First-principles data

reidite (ZrSiO4) in I41/a; PBEsol; calculated band gap Eg: 4.2 eV [observed: ZrSiO4 (I41/amd): band gap 7.1 eV (estimate from synchrotron-excited luminescence spectra)]